formula & space group & case & method & calculated electronic band gap [eV] & experiment \\
\hline
Sc2InN3 (scandium indium nitride) & I4/mmm, No. 139 & - & PBEsol & 0.44 & - \\
CaF2-type NiSi2 & - & uniaxially strained by +1% along [110] & r2SCAN+rVV10 & 0.00 & - \\
Cd2Au3Si (cadmium gold silicide) & R-3m, No. 166 & - & r2SCAN & 0.00 & - \\
PbS2Se2Sn2Zn & P2/m, No. 10 & - & HISS & 0.00 & - \\
MgP4 (magnesium phosphide) & P21/c, No. 14 & at 5 gigapascals & r2SCAN & 0.57 & - \\
Cs2RbAlF6 (cesium rubidium aluminum fluoride) & Fm-3m, No. 225 & - & HSE06 & 9.02 & - \\
Ru2CuAl3 intermetallic & Cmmm, No. 65 & at 5 gigapascals & HSE06 & 0.00 & - \\
CuK4O2RbTe & P4/mmm, No. 123 & at the lattice parameters of RbK4CuO2Se & r2SCAN & 1.42 & - \\
Pb4SnTe5 (lead tin telluride) & R-3m, No. 166 & - & LDA & 0.54 & Pb0.8Sn0.2Te (alloy, Fm-3m): band gap 0.21 eV (300 K, p-type, near-surface region, from extrapolation of capacitance curve, electrolyte capacitance-voltage) \\
Sn6S5Te & C2/m & on the lattice of Pb6S5Te & SCAN & 0.00 & - \\
Zr2TiZn intermetallic & P42/mmc, No. 131 & - & LDA & 0.00 & - \\
CoNiCuAl2 intermetallic & P3m1, No. 156 & under +4.5% shear between [0001] and [1-100] & HISS & 0.00 & - \\
ordered NaGaTe0.5Se1.5 & C2, No. 5 & - & PBEsol & 1.68 & - \\
Bi2O2Se & I4/mmm & at 10 GPa & OFR2 & 0.66 & - \\
Ti3Al intermetallic & Pm-3m, No. 221 & at the lattice parameters of Ti3In & HISS & 0.00 & unstrained Ti3Al (P63/mmc): band gap 0 eV (metallic, no gap) \\
Ag3NbSe4 & P-43m & - & AM05 & 1.41 & - \\
ordered Mg0.125Hg0.875S0.125Se0.875 & P3m1, No. 156 & - & M05-2X & 2.52 & - \\
InGa3PSb2As & Pmm2 & -3% uniaxial strain along [001] & HSE06 & 0.58 & - \\
ordered AlTe0.75Se0.25At & P1, No. 1 & at 1 gigapascals & r2SCAN+D4 & 1.53 & - \\
ordered Zn0.5Mg0.5 & R-3m, No. 166 & - & r2SCAN & 0.00 & Zn0.5Mg0.5 (oP4 (AuCd type), Pmma): band gap 0 eV (a metal, no gap) \\
LiBr & P42/mnm & - & TASK & 8.34 & LiBr (Fm-3m): band gap 7.6 eV \\
W & P6/mmm, No. 191 & - & r2SCAN+SOC & 0.00 & W (phase not stated): band gap 0 eV (a metal, no gap) \\
SSb2Sc3 & Immm, No. 71 & - & HSE06 & 0.00 & - \\
Nb9Fe2Ru & C2/m & +2% biaxial strain in the (001) plane & PBEsol & 0.00 & - \\